Crystal; Symmetry; System; Method; Remark; Volume [Å³ per atom]; experimental value
HgMgS₂; P3m1, no. 156; -; SevenNet-l3i5 (machine-learned potential); -; 25.1; -
GaAlB2N4; Cm; Cm order with 54% unlike pairs; PET-MAD-S 1.6 (machine-learned potential); -; 8.3; -
TlAsS2; R-3m; -; PET-OMat-S (machine-learned potential); -; 23.4; TlAsS2 (P21/c): volume = 25.76 Å³/atom (diffraction)
Fe₂AsSb; Amm2, no. 38; +1% isotropic strain within the (001) plane; PET-OMat-S (machine-learned potential); -; 16.0; -
KScHf2O6; Amm2; -; r2SCAN meta-GGA; -; 13.6; -
NiCu8Sb3; I-4m2; -; PET-MAD-S 1.6 (machine-learned potential); -; 14.2; -
lithium hexafluorostannate; P3̄1m, no. 162; uniaxial [112̄0] strain of -0.5%; SevenNet-0 (machine-learned potential); -; 11.3; -
In₂SbBi; P4mm, no. 99; -; DFT-LDA; -; 28.1; -
Hf2ZrSSe5; P3m1; +1.5% biaxial strain in the (0001) plane; PET-OMat-S+D3(BJ) (machine-learned potential); -; 24.4; -
NbCr₃C₄; C2/m, no. 12; FM; DFT (PBE); -; 9.4; -
GeC3O8; C2; +3% biaxial strain in the (001) plane; DFT (PBEsol); -; 9.2; -
LiCuO; I4/mmm, no. 139; -; DFT (PBEsol); -; 11.1; volume = 11.50 Å³/atom (diffraction)
WMoTe₄; P6̄m2, no. 187; -1.5% isotropic strain within the (0001) plane; DFT-LDA; -; 23.3; -
CoNi2RuSi4; Pm; at 6 GPa; MACE-MPA-0 (machine-learned potential); -; 12.1; -
TiVSi₄; Amm2, no. 38; +3.6% isotropic strain within the (001) plane; PET-MAD-S 1.6 (machine-learned potential); -; 14.1; -
orthorhombic zinc germanium nitride; -; -; DFT (PBE); -; 11.7; volume = 11.40 Å³/atom (diffraction)
NiCuZn₂; Pmmm, no. 47; -; r2SCAN meta-GGA; -; 12.0; -
zinc-blende cadmium sulphide; F4̄3m, no. 216; -0.5% isotropic strain within the (110) plane; DFT (PBEsol); -; 24.7; unstrained CdS (F-43m): volume = 24.81 Å³/atom (diffraction)
GeSnO₂; P4mm, no. 99; -; DFT-LDA; -; 15.1; -
PdHgPb4; I422; -2% uniaxial strain along [001]; optB88-vdW; -; 27.0; -
Ga₄As₃N; P4̄3m, no. 215; -; DFT (PBEsol); -; 19.3; -
SiSn; R3m, no. 160; uniaxial [112̄0] strain of -1.5%; MACE-MPA-0 (machine-learned potential); -; 27.3; -
GaInO₃; C2/m, no. 12; -; MACE-MPA-0+D3(BJ) (machine-learned potential); -; 11.7; GaInO3 (P63/mmc): volume = 11.42 Å³/atom (diffraction)
B11 TiAg; -; -0.8% isotropic strain within the (110) plane; r2SCAN meta-GGA; -; 17.0; unstrained TiAg (P4/mmm): volume = 17.17 Å³/atom (diffraction)
CdGeSi₂O₇; C2, no. 5; -; DFT (PBEsol); -; 10.9; -
TiGeSiO₆; P2, no. 3; uniaxial [001] strain of -3.6%; DFT (PBEsol); -; 16.5; -
antifluorite lithium telluride; -; uniaxial [001] strain of +1.5%; rSCAN; -; 23.4; unstrained Li2Te (Fm-3m): volume = 22.93 Å³/atom (diffraction)
NiCu₂Al₃; P3̄m1, no. 164; -; EAM (force field); -; 13.8; -
palladium; -; -; GFN1-xTB (tight binding); -; 15.8; volume = 14.71 Å³/atom (diffraction)
Mg₅ZnO₆; C2/m, no. 12; -1.5% isotropic strain within the (010) plane; DFT (PBE); -; 9.5; -
zinc tin nitride; R3m, no. 160; -; PET-OMAD-S (machine-learned potential); -; 13.5; -
cubic potassium hexabromorhenate(IV); -; -1.2% isotropic strain within the (001) plane; DFT (PBE); not the ground state; 33.1; unstrained K2ReBr6 (Fm-3m): volume = 31.65 Å³/atom (diffraction)